First-principles data

HSE06 gives trigonal Ga$_2$Al$_2$N$_3$As (space group P3m1, #156) (+3% (0001) biaxial strain) a volume of 14 Å³/atom. PBEsol gives trigonal Sc$_2$CF$_2$ (space group P$\bar{3}$m1, #164) a volume of 13 Å³/atom. r2SCAN predicts that trigonal sodium lithium cadmium oxide (NaLiCdO$_2$) (space group P3m1, #156) (+3% (11$\bar{2}$0) biaxial strain) has a volume of 13 Å³/atom. MACE-MPA-0 (machine-learned potential) predicts that cubic CuBC$_4$N$_4$ (space group P$\bar{4}$3m, #215) has a volume of 15 Å³/atom. r2SCAN+D3(BJ)-ATM predicts that Ba2N2Cl (space group C2/c) has a volume of 23 Å³/atom. SG4 gives tetragonal Al$_2$GeS (space group I$\bar{4}$2d, #122) (-1.5% (110) biaxial strain) a volume of 21 Å³/atom. Experiment gives TiB2 (P6/mmm) a volume of 8.55 Å³/atom (diffraction). PET-MAD-S 1.6 (machine-learned potential) gives AlB2-type TiB$_2$ a volume of 9 Å³/atom. PBEsol predicts that orthorhombic LaSrSb$_2$As$_2$ (space group Amm2, #38) has a volume of 27 Å³/atom. SCAN predicts that cubic sodium magnesium iridium hydride (NaMgIrH$_6$) (space group F$\bar{4}$3m, #216) has a volume of 9 Å³/atom. r2SCAN predicts that LiFeF4 (space group I-4) has a volume of 25 Å³/atom. PET-OMat-S (machine-learned potential) predicts that orthorhombic La-Nd-Rh-Pt compound LaNdRh$_4$Pt$_6$ (space group Immm, #71) has a volume of 18 Å³/atom. LDA gives monoclinic MgSbSe$_2$Br (space group C2/m, #12) a volume of 25 Å³/atom. r2SCAN gives Hf2TiMnAl3 (space group P6mm) (+1% uniaxial strain along [11-20]) (remark: doubtful) a volume of 17 Å³/atom. r2SCAN+rVV10 gives monoclinic Zr$_3$S$_4$Se$_2$ (space group Cm, #8) a volume of 24 Å³/atom. r2SCAN predicts that rhombohedral magnesium yttrium oxide (Mg$_3$Y$_2$O$_6$) (space group R3m, #160) has a volume of 14 Å³/atom. Experimentally, AgAlO2 (P63/mmc) has a volume of 11.09 Å³/atom (diffraction). r2SCAN gives 2H-AgAlO$_2$ a volume of 11 Å³/atom. r2SCAN gives monoclinic magnesium mercury oxide (MgHgO$_2$) (space group C2/c, #15) a volume of 13 Å³/atom. vdW-DF3-opt2 predicts that trigonal hafnium nickel arsenide (HfNi$_2$As$_2$) (space group P$\bar{3}$m1, #164) has a volume of 16 Å³/atom. Experiment gives unstrained BiInO3 (Pna21) a volume of 13.99 Å³/atom (diffraction). PBEsol gives orthorhombic perovskite BiInO$_3$ (space group Pna2$_1$, #33) (-1.2% (001) biaxial strain) a volume of 14 Å³/atom. HSE03 predicts that rhombohedral hafnium aluminum carbide (Hf$_2$AlC) (space group R3m, #160) has a volume of 17 Å³/atom. PET-OMAD-S+D3(BJ) (machine-learned potential) gives tetragonal scandium indium yttrium nitride (Sc$_2$InYN$_4$) (space group P4mm, #99) a volume of 12 Å³/atom. r2SCAN+rVV10 gives monoclinic Ta-Ni compound TaNi$_5$ (space group C2/m, #12) a volume of 11 Å³/atom. HSE06 predicts that orthorhombic In$_3$Al$_2$N$_4$Sb (space group Imm2, #44) has a volume of 18 Å³/atom. Measurements on MgSiO3 (Pbca) find a volume of 10.43 Å³/atom (diffraction). LDA gives cubic MgSiO$_3$ perovskite a volume of 8 Å³/atom. optB88-vdW gives trigonal GaAl$_3$As$_3$Sb (space group P3m1, #156) a volume of 25 Å³/atom. r2SCAN predicts that rhombohedral mercury zinc selenide (HgZnSe$_2$) (space group R3m, #160) has a volume of 26 Å³/atom. OFR2 predicts that SrPb2Bi (space group P4/mmm) (+0.8% biaxial strain in the (110) plane) has a volume of 31 Å³/atom. HSE06 gives La2Ni2O3N (space group Fmmm) a volume of 13 Å³/atom. PBEsol predicts that rhombohedral SrAlGaB$_2$O$_7$ (space group R3, #146) (-1.5% (0001) biaxial strain) has a volume of 14 Å³/atom. Measurements on unstrained NiTi (P21/m) find a volume of 13.64 Å³/atom (diffraction). PBEsol predicts that monoclinic Ni-Ti compound NiTi (space group P2$_1$/m, #11) (-2% strain applied along the [100] axis) has a volume of 13 Å³/atom. MACE-MPA-0 (machine-learned potential) predicts that rhombohedral strontium iron silver oxide (Sr$_2$FeAgO$_6$) (space group R$\bar{3}$, #148) has a volume of 13 Å³/atom. GFN1-xTB (tight binding) gives SnSi2Ge2 (space group Cm) a volume of 25 Å³/atom.